crystal	space group	system	functional	remark	result	expt.
Ti2NbVO8	Pmmm	-	DFT (PBE)	-	a-axis length 2.977 Å; unit-cell parameter b 6.606 Å; unit cell dimension c 6.648 Å; density ρ 4.668 g/cm3; average nearest-neighbor distance 1.979 Å; distance from niobium to the closest atom in its first coordination shell 1.999 Å	-
SrSc₂ZrO₆ (strontium scandium zirconium oxide)	#26	-	r2SCAN meta-GGA	-	electron effective mass m* 1.51 m_0	-
HfZrSiGeTe8	-	sheet, -1% uniaxial strain along a shortest lattice vector	revPBE	doubtful	electron affinity (EA) 3.89 eV	-
TiCo₂NiSi₂ (titanium cobalt nickel silicide)	#26	-1.5% [100] uniaxial strain	DFT (PBEsol)	-	calculated bandgap energy 0.00 eV	-
ordered Ta₀.₅Nb₀.₅C	#187	-	DFT (PBE)	-	electronic density of states near the Fermi level (within about 0.2 eV) 0.446 states/eV per atom; mean Fermi speed 5.983 10⁵ m/s	-
CSi	#156	-0.75% (0001) biaxial strain	DFT (PBE)	-	atomic volume 10.4 A^3/atom	unstrained CSi (R3m): volume 10.36 Å³/atom (diffraction)
Hf3Nb5N8	Fmm2	+3% biaxial strain in the (001) plane, other dimensions held	DFT (PBEsol)	-	average nearest-neighbor distance 2.228 Å; distance from nitrogen to the closest atom in its first coordination shell 2.211 Å; longest N–neighbour distance in the first coordination sphere 2.293 Å	-
intermetallic MnAl	#221	-	vdW-DF-cx	-	electronic density of states near the Fermi level (within about 0.2 eV) 1.034 states/eV per atom; mean Fermi speed 2.637 10⁵ m/s; spin polarisation near the Fermi level -82.68 %; maximum atom-resolved spin moment 1.805 μ_B	MnAl (τ, P4/mmm): ordered moment 1.94 μB (for Mn)
GaSc₂N₃ (gallium scandium nitride)	#156	-	r2SCAN0	-	calculated minimum vertical band gap 4.261 eV	-
ordered WS₁.₅Se₀.₅	-	free-standing 2D crystal, +4% uniaxial strain along the shortest lattice vector, other dimensions fixed	GFN1-xTB (tight binding)	-	strain energy 15.45 meV/atom; uniaxial stress as force per unit width (positive for tension) 3.904 N/m	-
MoNbS₂Se₂	#156	-	vdW-DF-cx	doubtful: it includes the strain energy of another functional's geometry	formation energy from the elements -0.95 eV atom⁻¹	-
ordered Sn₀.₂₅Si₀.₂₅Ge₀.₅	#156	-	DFT (PBEsol)	-	a-axis length 4.101 Å; unit cell dimension c 13.62 Å; density ρ 4.890 g/cm3; average nearest-neighbor distance 2.482 Å	-